Calculated properties

Crystal	Space group	Case	Theory	Remark	Volume [Å^3/atom]	experiment
B4P3Sb	Amm2	-0.75% uniaxial deformation along [100]	GFN1-xTB (tight binding)	-	13	-
Nb4CN2	I-4m2	-	HSE06	-	12	-
Cu2Ag2Al	I4/mmm	-	r2SCAN	-	14	-
diindium trisulfide (In2S3)	C2/m	-	r2SCAN	-	23	In2S3 (R-3c): volume 21.83 Å³/atom (diffraction)
Cu2ThK2S4	C2/m	-	PET-OMat-S+D3(BJ) (machine-learned potential)	-	22	-
Hf2PtNiGe2	R3m	-	r2SCAN	-	18	-
ScZnAsSe	R3m	-	optB88-vdW	-	26	-
Ga5N2As3	R3m	-	PET-MAD-S 1.6 (machine-learned potential)	-	18	-
Ag3PS4	I-42m	-	r2SCAN	-	22	Ag3PS4 (Pmn21): volume 21.32 Å³/atom (diffraction)
AgZn2Lu3Li3	P-62m	-	r2SCAN+SOC	-	20	-
TaAsSe	Pbcm	-	r2SCAN	-	19	-
In6As2SeS3	C2	-	PET-MAD-S 1.6 (machine-learned potential)	-	23	-
Zr2Cu2GeSiP2	P-4m2	-	PET-MAD-S 1.6 (machine-learned potential)	-	15	-
AuZn5	P-62m	-	LDA	-	14	-
GeSi2	Imma	under an applied pressure of 6 GPa	Tersoff (force field)	-	20	-
PtPdB2	I-4m2	under an applied pressure of 4.5 GPa	HSE06	-	13	-
Rb2SF4Br2	I4/mmm	-	r2SCAN	-	25	-
YZrF6	Fm-3m	-	r2SCAN+rVV10	-	20	-
Zn2PdPt3Y2	P3m1	-	PBEsol	-	18	-
Hg2SnSiBi4	I-4	-	HSE06	-	36	-
Hg4BeSe5	I-4	-	PBEsol	-	26	-
RbK2LaBr6	R3	-	PBEsol	-	41	-
In6N2P2SbAs	P1	-	PBEsol	-	23	-
RbKAuAs	Ama2	-	OFR2	-	30	-
Ir2TaSc	Cmmm	-	optB88-vdW	-	17	-
Si	Ia-3	+1.2% uniaxial strain along [111]	PBEsol	-	18	unstrained Si (Ia-3): volume 18.26 Å³/atom (diffraction)
Ti3SSe5	P3m1	-	r2SCAN+rVV10	-	22	-
GaAlAg3Sr	P63/mmc	-	HSE06	-	21	-
Si4C3Ge	Pmm2	-	LDA	-	12	-
Zn5Mg2S7	R3m	-	PET-OMat-S (machine-learned potential)	-	21	-
Al2B2AsP3	Pm	-	r2SCAN+D3(BJ)+SOC	-	16	-
B2CTe	I-42d	-	SevenNet-l3i5 (machine-learned potential)	doubtful: it relaxed to a cell whose proportions differ from the given one's by over 8%	12	-